First-principles data

| crystal | symmetry | case | theory | remark | result | experimental value |
|---|---|---|---|---|---|---|
| trigonal Te | P3221 | +1.6% uniaxial strain along [11-20] | PBE+D3(BJ) | doubtful: the gap is so narrow that the bands may be crossed or inverted | calculated band gap 0.03 eV | unstrained Te (hexagonal, P3121): band gap = 0.32 eV (electrical conductivity) |
| Nb₅P₆ | P6₃/mcm | biaxial ε∥ = -1.5%, (0001) plane | PET-MAD-S 1.6 (machine-learned potential) | - | strain-induced change in total energy 4.676 meV/atom; half-trace of the in-plane stress tensor (compression negative) -3.029 GPa | - |
| calcium titanium trioxide | P4mm | - | DFT-PBEsol | doubtful: it relaxed to a cell whose proportions differ from the given one's by over 8% | calculated band gap 2.19 eV | CaTiO3 (perovskite): band gap = 3.5 eV (approximate value) |
| MoTaC₂ | P-3m1 | fixed TaNbC₂ cell | DFT-PBE | - | bulk resistivity × MFP, basal plane 12.81 10⁻¹⁶ Ω m²; ρλ along the c-axis 7.504 10⁻¹⁶ Ω m² | - |
| tungsten(IV) sulfide | P6₃/mmc | -1% uniaxial deformation along [11-20] | DFT (LDA) | - | V/N 16.8 A^3/atom | unstrained WS2 (P63/mmc): volume = 17.68 Å³/atom (diffraction) |
| AlGa₂As₂Sb | I-4m2 | biaxial ε∥ = -0.5%, (001) plane | PET-MAD-S 1.6 (machine-learned potential) | - | V/N 24.7 A^3/atom | - |
| In₅P₂As₂Sb | Imm2 | - | DFT-PBEsol | - | V/N 28.2 A^3/atom | - |
| Si₃GeSn₂ | Imm2 | uniaxially strained by +2% along [010], zero transverse strain | DFT-PBEsol | - | strain-induced change in total energy 3.718 meV/atom; uniaxial stress (+ tensile, − compressive) 2.470 GPa | - |
| orthorhombic magnesium silicon nitride | - | - | DFT-PBE | - | effective mass of electrons 0.36 m₀ | - |
| PbScPCl₂ | P-6m2 | - | HSEsol | - | calculated band gap 1.62 eV | - |
| Al₃P₂As | P3m1 | - | r2SCAN+D3(BJ)-ATM | - | ΔHf -0.68 eV atom⁻¹ | - |
| cubic BaTiO3 | Pm-3m | +2.4% biaxial strain in the (111) plane, other dimensions held | DFT-PBEsol | - | calculated band gap 1.54 eV | unstrained BaTiO3 (Pm-3m): band gap = 3.41 eV (thermal gap from high-temperature equilibrium conductivity (above 600 C), conductivity minimum vs PO2) |
| delta-tungsten monocarbide | - | - | BLYP | - | DOS near EF (about ±0.2 eV) 0.159 states/eV per atom; Fermi velocity averaged over the Fermi surface 5.039 10⁵ m/s | - |
| KLaZr2O6 | P4/mmm | at 5 GPa | DFT-PBEsol | - | cell length a 4.051 angstrom; c 8.244 angstrom; density 5.603 g/cc; average distance from each atom to its closest neighbor 2.195 angstrom; minimum first-shell coordination distance d_min of Zr 2.041 angstrom; distance from Zr to its farthest first-shell neighbor 2.081 angstrom | - |
| MoTaN₂ | P3m1 | - | DFT-PBEsol | - | calculated band gap 0.00 eV | - |
| Hg₄SSeTe₂ | Cm | - | Stillinger-Weber (force field) | - | V/N 29.9 A^3/atom | - |
| cubic strontium tin oxide | - | - | TASK | - | effective mass of electrons 0.25 m₀ | - |
| ZnPbSTe | P4/mmm | at 1 GPa | DFT (r2SCAN) | - | cell length a 4.040 angstrom; c 6.184 angstrom; density 7.112 g/cc; average distance from each atom to its closest neighbor 2.857 angstrom; minimum first-shell coordination distance d_min of Te 2.857 angstrom; distance from Te to its farthest first-shell neighbor 3.092 angstrom | - |
| Nb₂TaP₃ | P3m1 | - | DFT-PBEsol | - | DOS near EF (about ±0.4 eV) 0.542 states/eV per atom | - |
| VScAs₂ | R-3m | biaxial ε∥ = +0.8%, (0001) plane | DFT-PBEsol | - | cell length a 3.750 angstrom; c 17.60 angstrom; density 5.711 g/cc; average distance from each atom to its closest neighbor 2.581 angstrom; minimum first-shell coordination distance d_min of V 2.545 angstrom; distance from V to its farthest first-shell neighbor 2.545 angstrom | - |
| In₂Ag₉Au | Cmmm | strained +1.12% in shear between [001] and [010] | DFT-PBE | - | DOS near EF (about ±0.4 eV) 0.297 states/eV per atom; strain-induced change in total energy 0.248 meV/atom; σ_shear 0.367 GPa | - |
| TiZrHf₂Si₄ | Pm | - | DFT-PBEsol | - | DOS near EF (about ±0.2 eV) 0.261 states/eV per atom | - |
| InPb2ReO6 | Fm-3m | - | SevenNet-l3i5 (machine-learned potential) | - | elastic stiffness constant C11 221.7 GPa; elastic stiffness constant C12 92.43 GPa; elastic stiffness constant C44 -54.58 GPa | - |
| titanium(IV) oxide-II | Pbcn | -0.8% uniaxial deformation along [001] | LAK | doubtful | effective mass of electrons 1.59 m₀ | unstrained TiO2 (anatase, I41/amd): electron mass = 1 m_e (single crystal) |
| Ba3HfTi2O9 | Pmm2 | +1.6% uniaxial strain along [010], other dimensions held | SevenNet-0 (machine-learned potential) | - | strain-induced change in total energy 2.850 meV/atom; uniaxial stress (+ tensile, − compressive) 3.977 GPa | - |
| ordered Sn₀.₅Si₀.₅O₂ | P2 | biaxial ε∥ = -2%, (001) plane | SevenNet-0 (machine-learned potential) | - | V/N 15.5 A^3/atom | - |
| Ti₂ZrPb₃O₉ | Pm | - | hybrid DFT (HSE06) | - | calculated band gap 3.31 eV | - |
| Cu₂Ag₃Co | P4mm | at 3 GPa | DFT-PBE | - | DOS near EF (about ±0.2 eV) 0.723 states/eV per atom; spin polarization near the Fermi level -58.12 %; largest on-site spin moment 1.626 μ_B | - |
| Sn₂Rh₃Mn₃ | P4mm | fixed Mn₃Fe₃Sn₂ cell | DFT-PBEsol | - | DOS near EF (about ±0.2 eV) 0.893 states/eV per atom; spin polarization near the Fermi level -2.14 %; largest on-site spin moment 2.405 μ_B | - |
| SnO | Cmce | started as Cmc21 | MACE-MPA-0 (machine-learned potential) | doubtful: it includes the strain energy of another functional's geometry | ΔHf -1.28 eV atom⁻¹ | SnO (tetragonal, P4/nmm): formation enthalpy = -286 kJ/mol, or -1.48 eV/atom |
| SnZn₆O₈ | Fm-3m | - | PBE+U | - | lowest optical-branch frequency at the BZ center (negative for an imaginary mode) 74.41 cm^-1 | - |
| C15 Al₂Sc | Fd-3m | - | DFT-PBEsol | - | V/N 17.8 A^3/atom | - |